Calculated properties

When Cd2Hg2Cl3I5 (Pmm2) is calculated with HSE06@PBE, the theoretical energy band gap is 2.1 eV. Experimentally, BaZrO3 (Pm-3m) has a band gap of 5.3 eV (cubic perovskite). When cubic BaZrO3 (Pm-3m) (started as P4mm) is calculated with HSE06@PBE, the theoretical energy band gap is 5.1 eV. As measured, unstrained LaAlO3 (R-3c) has a band gap of 5.6 eV (single crystal, optical measurement). When cubic LaAlO3 (Pm-3m) (+3% biaxial strain in the (111) plane) is calculated with HSE06, the theoretical energy band gap is 4.6 eV. We ran HSEsol on FeMgCaH6 (No. 216) ((110) plane strained biaxially by -0.75%) and found that its theoretical energy band gap is 3.9 eV.